Within r2SCAN, Pb6S3SeTe2 [C2/m] (+1.8% shear strain between [010] and [100]) (remark: without LO-TO splitting) is found to have a highest optical phonon frequency at Γ of 187 1/cm.

Within SevenNet-0 (machine-learned potential), CsTlSnCl5Br [Imm2, no. 44] (remark: without LO-TO splitting) is found to have a highest optical phonon frequency at Γ of 271 1/cm.

Measurements on CoSi (P213) find a highest zone-centre phonon of 420 cm⁻¹ (single crystal, infrared reflectivity). Within r2SCAN, B20 CoSi [P213] (remark: without LO-TO splitting) is found to have a highest optical phonon frequency at Γ of 441 1/cm.

ordered In0.6Al0.4Sb0.4As0.6 [R3m, no. 160] (+2% uniaxial strain along [1-100], other dimensions held) was studied in PBEsol (remark: without LO-TO splitting), where its highest optical phonon frequency at Γ equals 347 1/cm.

Within PBEsol, ordered Rb0.5K0.5ZnSb [P-3m1, no. 164] (remark: without LO-TO splitting) is found to have a highest optical phonon frequency at Γ of 209 1/cm.

Within PBEsol, TiLi2 [P6/mmm, no. 191] (remark: without LO-TO splitting) is found to have a highest optical phonon frequency at Γ of 391 1/cm.

RaCd2Sb2 [P-3m1] (at 6 GPa) was studied in PBEsol (remark: without LO-TO splitting), where its highest optical phonon frequency at Γ equals 165 1/cm.

Within r2SCAN, IrIn6 [P4/mmm] (at 2 GPa) (remark: without LO-TO splitting) is found to have a highest optical phonon frequency at Γ of 167 1/cm.

Within PBEsol, ordered ZnS0.5Se0.5 [P-4m2, no. 115] (+2.4% biaxial strain in the (001) plane, other dimensions held) (remark: without LO-TO splitting) is found to have a highest optical phonon frequency at Γ of 295 1/cm.

Within PET-OMAD-S (machine-learned potential), LaMo2Si2C [P4/mmm, no. 123] (remark: without LO-TO splitting) is found to have a highest optical phonon frequency at Γ of 583 1/cm.

Within PBEsol, Zr3AgZn2 [P4/mmm] (+1.6% biaxial strain in the (001) plane, other dimensions held) (remark: without LO-TO splitting) is found to have a highest optical phonon frequency at Γ of 174 1/cm.

MnPd2Pb [Fm-3m, no. 225] (+1.2% biaxial strain in the (001) plane) was studied in PBEsol (remark: without LO-TO splitting), where its highest optical phonon frequency at Γ equals 163 1/cm.